Formula, Space group, Case, measured, Theory, V/N [A^3/atom]
Hf-Al compound Hf₂Al, P6₃/mmc, -, -, SCAN+rVV10, 19
rock-salt ZrC, -, -, "volume = 12.98 Å³/atom (298 K, diffraction)", LDA, 12
Ca₂NH, R3m, -, "Ca2NH (Fd-3m): volume = 16.28 Å³/atom (293 K, diffraction)", r2SCAN, 16
rubidium cesium zinc oxide (RbCsZnO₂), I4mm, -, -, HSE06, 26
GeSb2Se4, R-3m, -, -, LDA, 24
Pd-Sn compound PdSn₂, Fm-3m, -, PdSn2 (I41/acd): volume = 21.37 Å³/atom (diffraction), MS-B86bl, 23
Ga₄NP₂As, R3m, -, -, AM05, 19
Ti-Ta-W-Al compound TiTaWAl, F-43m, -, -, HSE06, 16
ordered V₂In₀.₅Ga₀.₅, C2/m, -, -, r2SCAN+SOC, 15
copper nickel oxide (CuNiO₂), C2/m, -0.5% (001) biaxial strain, -, PBEsol, 9
GaB₃N₂As₂, Imm2, -, -, rev-vdW-DF2, 16
HfZnNiAl, F-43m, -, -, PBEsol, 15